Simulation summary

## BaHgO2 in R-3m, no. 166
r2SCAN+rVV10 with independent particles and HSE06's gap results
electronic permittivity by independent particles: 3.59
Abbe number: 23.9
spread of the onset of absorption between polarisations: 0.38 eV
absorption coefficient at 589 nm: 0.00 per μm

## TaVC in P3m1, no. 156
r2SCAN results
net moment: 0.0 μB/atom

## double perovskite Ca2TiSiO6
an independent-particle absorption spectrum (r2SCAN, shifted to G0W0's gap) results
photon energy at which absorption reaches 1 per μm: 4.88 eV
birefringence at 230 nm: 0.000
refractive index at 230 nm: 2.72
computed height of the onset of absorption above the band gap: 0.17 eV

## Pb2(CO3)I2 in P4/mbm
HSE06 results
computed least direct gap: 2.89 eV

## LuCo3B2 in P6/mmm, no. 191
PBEsol, from the Fermi surface results
mean plasma frequency: 4.46 eV

## Cs2Ag2Cl in P4/mmm, no. 123
r2SCAN results
least plasma energy over polarisations: 0.93 eV
share of sunlight that a flat surface absorbs: 48 %
plasmonic quality −ε1/ε2 at 633 nm: 0.47
reflectance at 633 nm: 53 %
transmittance of daylight through a film 10 nm thick: 84 %

## TmAl3 in Pm-3m
r2SCAN results
remark: 4f moments left out
net moment: 0.0 μB/atom

## CaIn2O4 in Cm
HSE06 results
computed band gap: 2.9 eV
experiment: CaIn2O4 (orthorhombic, Pnma): band gap 3.88 eV (powder, diffuse reflectance)

## CsCdScSe3 in Cmcm
r2SCAN results
electronic permittivity: 5.61
lowest optical vibration at Γ: 38 cm⁻¹
highest vibration at Γ, with the longitudinal shift: 261 cm⁻¹
mean frequency of the polar vibrations: 74 cm⁻¹

## KB2F7 in P1, no. 1
r2SCAN results
electronic permittivity: 1.78

## CaNiCuSi2 in I-4m2, no. 119
r2SCAN results
net moment: 0.0 μB/atom

## PdSiSe in Pca21, no. 29
r2SCAN+rVV10 results
volume: 18 Å³/atom

## Ba3Ge2O4Te3 in R3m
HSE06 results
computed least direct gap: 2.15 eV
experiment: band gap 2.08 eV (trigonal)

## Sc2OsAg2 in I4/mmm, no. 139
PBEsol results
density: 9.55 g/cm³
states at Fermi level: 0.50 per eV per atom

## LiMnBi in P4/nmm, no. 129
r2SCAN+rVV10 results
density-of-states mass of the electrons: 1.11 mₑ
electron mass in the lightest direction: 0.54 mₑ
electron mass in the heaviest direction: 0.82 mₑ
electrons' distance to the next band at their edge: 0.00 eV
density-of-states mass of the holes: 1.55 mₑ
hole mass in the lightest direction: 0.51 mₑ

## Ti2WC3 in P63/mmc, no. 194
r2SCAN results
energy of formation: -0.7 eV/atom